PBEsol+D3(BJ) run on BAl2NP2 (space group P3m1) finished: V/N = 13.7 Å³/atom
PBEsol run on silver selenide (space group P212121) finished: V/N = 19.1 Å³/atom [measured: volume = 19.80 Å³/atom (diffraction)]
PET-OMAD-S (machine-learned potential) run on SnCuBaO4 (space group I4mm), under an applied pressure of 2.5 GPa finished: V/N = 13.2 Å³/atom
PBE run on Cd2BiBr (space group R-3m), at 2 GPa finished: V/N = 28.8 Å³/atom
PBE run on PdPtRb4F12 (space group R-3m) finished: V/N = 18.9 Å³/atom
GFN1-xTB (tight binding) run on ordered GaP0.375As0.625 (space group Amm2) finished: V/N = 23.4 Å³/atom
PBE run on barium antimonate (space group P-31m) finished: V/N = 16.3 Å³/atom [measured: volume = 15.59 Å³/atom (294 K, diffraction)]
PBEsol run on InBa2SbSe5 (space group Cmc21), uniaxially strained by +2.25% along [001] finished: V/N = 29.4 Å³/atom [measured: unstrained InBa2SbSe5 (Cmc21): volume = 29.56 Å³/atom (153 K, diffraction)]
PBEsol run on ordered InP0.375As0.625 (space group Pm) finished: V/N = 27.2 Å³/atom
PBEsol run on 27R-silicon carbide finished: V/N = 10.3 Å³/atom [measured: volume = 10.34 Å³/atom (27-layer polytype, diffraction)]
r2SCAN run on PtCu5Al2 (space group R-3m) finished: V/N = 12.6 Å³/atom
vdW-DF-C09 run on CuHgAs (space group P4/nmm), under an applied pressure of 3 GPa finished: V/N = 17.3 Å³/atom
rev-vdW-DF2 run on ordered CsPbBr1.5Cl1.5 (space group R-3m), +2% equibiaxial strain in (0001) finished: V/N = 40.6 Å³/atom
r2SCAN+D3(BJ) run on BiNbTe4 (space group P21/m) finished: V/N = 30.0 Å³/atom
CHGNet 0.3.0 (machine-learned potential) run on TaLi2SbO6 (space group R-3) finished: V/N = 10.9 Å³/atom
SevenNet-0 (machine-learned potential) run on zirconium nitride fluoride (space group F-43m) finished: V/N = 11.9 Å³/atom
r2SCAN run on AlCoAg2 (space group P3m1), under an applied pressure of 2.5 GPa finished: V/N = 14.8 Å³/atom
WC run on Al2YLaO6 (space group I-42m) finished: V/N = 10.5 Å³/atom
PET-MAD-S 1.6 (machine-learned potential) run on SnIn (space group P63/mmc) finished: V/N = 28.9 Å³/atom
PBEsol run on niobium phosphide (space group F-43m) finished: V/N = 21.1 Å³/atom
LDA run on Ti2N2O (space group Cmc21) finished: V/N = 15.9 Å³/atom
PET-MAD-S 1.6 (machine-learned potential) run on zirconium silicon sulfide (space group P4/nmm), uniaxially strained by -0.8% along [100] finished: V/N = 17.0 Å³/atom [measured: unstrained ZrSiS (P4/nmm): volume = 16.95 Å³/atom (diffraction)]
LDA run on cinnabar-type mercury selenide finished: V/N = 23.9 Å³/atom [measured: HgSe (F-43m): volume = 28.15 Å³/atom (diffraction)]
PET-OMat-S (machine-learned potential) run on AgLi3Se2 (space group Cmme) finished: V/N = 26.6 Å³/atom